Formula	Symmetry	System	Method	Remark	Result	experiment
MnZn3Te4	P-42m	-	DFT-PBEsol	-	energy of formation -0.28 eV/atom	-
Co2 Sb2 V1 W1	P-4m2, tetragonal	-	optB86b-vdW	-	calculated band gap 0.00 eV	-
Au3 Zn1	Pm-3m, cubic	-	MACE-MPA-0 (machine-learned potential)	-	energy of formation -0.12 eV/atom	-
Nb7Au	P4/mmm	at 16 GPa	MACE-MPA-0 (machine-learned potential)	without LO-TO splitting	top optical phonon 257 cm-1	-
Be1 Cd3 O4	I-42m, tetragonal	with the lattice vectors of BeZn3O4	HISS	-	calculated band gap 2.77 eV	-
Cs2 Fr1 O4 Ta1	I-42m, tetragonal	-	hybrid DFT (HSE06)	-	calculated smallest direct gap 4.605 eV	-
Au2 Ga1 Y3	P4/mmm, tetragonal	+0.75% strain applied along the [100] axis	r²SCAN+SOC	-	volume 22.9 Å³/atom	-
Pb1 V1 Zr1	I4/mmm, tetragonal	with the lattice vectors of ZrVSb	PET-MAD-S 1.6 (machine-learned potential)	-	lowest optical phonon at the zone centre (negative if imaginary) 65.02 cm⁻¹	-
Mg3BeO4	P63mc	-	DFT (r2SCAN)	-	density 2.912 g/cm³; mean distance to the nearest neighbour 1.769 Å; lattice constant a 6.275 Å; lattice constant c 4.882 Å; mean distance from Be to its 4 nearest neighbours 1.701 Å; mean distance from Mg to its 4 nearest neighbours 1.963 Å	-
S3 Se1 Sn2	R-3m, rhombohedral	+2.4% (0001) biaxial strain	DFT-PBEsol	-	lowest optical phonon at the zone centre (negative if imaginary) 52.96 cm⁻¹	-
S2 Te4 W3	P1, triclinic	-	DD-r²SCANH	-	calculated band gap 1.33 eV	-
Al1 B1 N1 P1	Pmc21, orthorhombic	+1.5% (100) biaxial strain	GW (G₀W₀@r²SCAN)	doubtful: the pseudopotential, basis or grid may have caused an error	calculated smallest direct gap 2.192 eV	-
Ba1 Mg1 Si1	P4/nmm, tetragonal	-	MACE-MPA-0 (machine-learned potential)	-	energy of formation -0.39 eV/atom	-
Mo1 Te2	P-6m2, hexagonal	+1% (0001) biaxial strain	RS-DDH	-	calculated smallest direct gap 1.325 eV	unstrained Mo1 Te2 (P63/mmc): smallest direct gap 1.03 eV (room-temperature photoluminescence)
Cu1 Mn1 Zn6	P4/mmm, tetragonal	+2% (001) biaxial strain, out-of-plane dimension fixed	DFT (r2SCAN)	-	net moment 0.44 μB/atom	-
LaPtGe2Si	I4mm	-	DFT (r2SCAN)	-	density of states within about 0.2 eV of the Fermi level 0.249 states/eV per atom; Drude plasma energy (mean over directions) 4.769 eV; Drude plasma energy (in the basal plane) 5.415 eV; Drude plasma energy (along c) 3.094 eV; resistivity times mean free path, ρλ (mean over directions) 18.58 10⁻¹⁶ Ω m²; resistivity times mean free path, ρλ (in the basal plane) 14.64 10⁻¹⁶ Ω m²	-